Cd2SeTe (R3m) by CHGNet 0.3.0 (machine-learned potential) -> volume 32.8 Å³ per atom
Cd2Cs2Cl3Br3 (P-6m2), +3% biaxial strain in the (10-10) plane by DFT (PBE) -> volume 36.6 Å³ per atom
anatase-type ZrO2 (I41/amd), -1% biaxial strain in the (110) plane by rigid-ion Morse (force field) -> volume 14.1 Å³ per atom [expt.: unstrained ZrO2 (P21/c): volume 11.73 Å³/atom (298 K, diffraction)]
alpha-AlPO4, -1.5% uniaxial strain along [11-20] by DFT-LDA -> volume 12.1 Å³ per atom [expt.: unstrained AlPO4 (P3121): volume 12.89 Å³/atom (diffraction)]
Ga2InN3 (P3m1) by PET-OMat-S (machine-learned potential) -> volume 13.2 Å³ per atom
MoP (P63/mmc) by DFT (PBE) -> volume 14.6 Å³ per atom [expt.: MoP (P-6m2): volume 14.35 Å³/atom (diffraction)]
rock-salt AgI by GFN1-xTB (tight binding) -> volume 28.9 Å³ per atom [expt.: AgI (P6mm): volume 34.45 Å³/atom (diffraction)]
Zn5SeTe4 (Imm2), +2.25% biaxial strain in the (001) plane by r2SCAN meta-GGA -> volume 27.8 Å³ per atom
Yb3SnO (Pm-3m) by LAK -> volume 21.5 Å³ per atom [expt.: volume 22.63 Å³/atom (diffraction)]
LiHfZr2 (Pmm2) by DFT (PBEsol) -> volume 20.9 Å³ per atom
BiCd2PTe6 (P31m) by MACE-MPA-0 (machine-learned potential) -> volume 32.0 Å³ per atom
VTiC2 (R-3m), -2% biaxial strain in the (11-20) plane by PET-OMAD-S (machine-learned potential) -> volume 9.0 Å³ per atom